{"formula": "SrNi5As3", "sg": "Cmcm", "xc": "PBE", "largest spin moment on one atom [μB]": 0.000}
{"formula": "cubic barium manganite", "xc": "PBE", "largest spin moment on one atom [μB]": 2.530, "experiment": "BaMnO3 (hexagonal, P63/mmc): ordered moment 3 μB (for Mn, 1.8 K)"}
{"formula": "HfVO4", "sg": "Pc", "xc": "RPBE", "largest spin moment on one atom [μB]": 1.020}
{"formula": "pyrochlore In2Mn2O7", "case": "alternating spin-up and spin-down (001) planes", "xc": "PBEsol", "largest spin moment on one atom [μB]": 2.681, "energy relative to the ferromagnetic start [meV per Mn atom]": 21.05}
{"formula": "BaMnPAs", "sg": "I4/mmm", "xc": "PBEsol", "largest spin moment on one atom [μB]": 2.816}
{"formula": "H4FeO2Cl2", "sg": "C2/m", "case": "+0.5% biaxial strain in the (010) plane", "xc": "PBEsol", "largest spin moment on one atom [μB]": 3.275, "energy relative to the unstrained cell [meV/atom]": 0.056, "mean in-plane stress, positive in tension [GPa]": 0.191}
{"formula": "MnZnCl2Br2", "sg": "C2/m", "xc": "LDA (VWN)+U", "largest spin moment on one atom [μB]": 4.599}
{"formula": "MgCo4O5", "sg": "P3m1", "xc": "r2SCAN", "largest spin moment on one atom [μB]": 2.630}
{"formula": "Sr3CrO4F", "sg": "I4/mcm", "xc": "r2SCAN", "largest spin moment on one atom [μB]": 2.710}
{"formula": "BaFe2PbO6", "sg": "P4/mmm", "case": "-0.8% biaxial strain in the (001) plane", "xc": "PBE", "largest spin moment on one atom [μB]": 2.857, "mean in-plane stress, positive in tension [GPa]": -2.018}
{"formula": "Li2Co3F8", "sg": "R-3m", "xc": "LDA+U", "largest spin moment on one atom [μB]": 2.697}
{"formula": "NiBr2", "sg": "R-3m", "xc": "PBE", "largest spin moment on one atom [μB]": 1.403, "experiment": "ordered moment 2 μB (for Ni)"}